DFT results

PBEsol predicts that Sn2Rh in Fm-3m, #225 has a volume of 21.0 Å³/atom. In experiments on Sn2Rh (I4/mcm), the volume is 19.25 Å³/atom (diffraction).

TM predicts that Zn2NiHf in F-43m, #216 has a formation energy of -0.30 eV/atom.

r²SCAN predicts that TaZr2TiN4 in Pmm2 (on the lattice of HfZr2TiN4) has a density of states within about 0.2 eV of the Fermi level of 0.380 states/eV per atom.

LDA gives NaIBr2 in P63/mmc (remark: without LO-TO splitting) a highest zone-center phonon of 218 cm-1.

PBEsol predicts that CuPdLa2 in Amm2, #38 (remark: without LO-TO splitting) has a highest zone-center phonon of 132 cm-1.

HSE06 predicts that AgCd2Fe in P4/mmm, #123 (+3% biaxial strain in the (001) plane) (remark: doubtful) has an energy relative to the unstrained cell of 6.201 meV/atom and a mean in-plane stress, positive in tension of 2.073 GPa.

PBEsol predicts that Ga3Co2Ru in P4/mmm, #123 has a bulk modulus of 208 GPa.

MACE-MPA-0 (machine-learned potential) gives AgIn in P6_3/mmc, #194 (remark: without LO-TO splitting) a highest zone-center phonon of 152 cm-1.

vdW-DF3-opt2 gives Li2NaAuO in P4/mmm a calculated band gap of 1.25 eV.

r²SCAN gives Pb3SnSTe3 in Pmm2, #25 a shear modulus (Hill average) of 16.30 GPa, a Young's modulus (Hill average) of 41.95 GPa, a Poisson's ratio (Hill average) of 0.287, a longitudinal speed of sound in a polycrystal of 2.745 km/s and a transverse speed of sound in a polycrystal of 1.500 km/s.

LDA gives KClF6 in R-3, #148 (+2.25% uniaxial strain along [11-20]) a volume of 12.8 Å³/atom.

PBEsol predicts that AlMo5 in Cmmm, #65 (remark: without LO-TO splitting) has a highest zone-center phonon of 361 cm-1.

r²SCAN predicts that PbSc3 in P6_3/mmc, #194 has a density of 6.038 g/cm³, a mean distance to the nearest neighbour of 3.192 Å, a lattice constant a of 6.481 Å, a lattice constant c of 5.173 Å and a mean distance from the Pb site to its 12 nearest neighbours of 3.216 Å.

r²SCAN predicts that NaSe2F2 in C2/m, #12 has a density of states within about 0.2 eV of the Fermi level of 0.077 states/eV per atom.

vdW-DF3-opt2 gives Cr2CP2 in R-3m, #166 a density of states within about 0.2 eV of the Fermi level of 0.851 states/eV per atom.

PBEsol predicts that Mg3Cu6AlGa2 in C2/m has a formation energy of -0.12 eV/atom.

PBEsol predicts that AlIn5N6 in P-4m2, #115 (remark: without LO-TO splitting) has a highest zone-center phonon of 628 cm-1.

MS2 gives CaAu2Ag2 in I4/mmm a density of states within about 0.2 eV of the Fermi level of 0.349 states/eV per atom.

SevenNet-l3i5+D3(BJ) (machine-learned potential) predicts that stannite-type CdCu2SiTe4 has a lowest optical phonon at the zone centre (negative if imaginary) of 40.93 cm⁻¹.

Stillinger-Weber (force field) gives ZnHg2Cd2Se5 in Cm, #8 (+1.5% biaxial strain in the (001) plane, other dimensions held) a lowest optical phonon at the zone centre (negative if imaginary) of 52.86 cm⁻¹.

HSE06 predicts that NbRhNi4 in F-43m has a volume of 11.9 Å³/atom.

PET-OMat-S (machine-learned potential) predicts that MnNi2Al3 in P4/mmm has a bulk modulus of 154 GPa.

HSE06 predicts that Ca2HfZrO6 in C2/m has a mean distance from Zr to its 6 nearest neighbours of 2.103 Å and a mean distance from Hf to its 6 nearest neighbours of 2.097 Å.

r²SCAN gives Ag4HfSc in P4/mmm, #123 a density of states within about 0.2 eV of the Fermi level of 0.423 states/eV per atom, a Drude plasma energy (mean over directions) of 3.201 eV, a Drude plasma energy (in the basal plane) of 3.718 eV, a resistivity times mean free path, ρλ (mean over directions) of 20.52 10⁻¹⁶ Ω m² and a resistivity times mean free path, ρλ (in the basal plane) of 14.81 10⁻¹⁶ Ω m².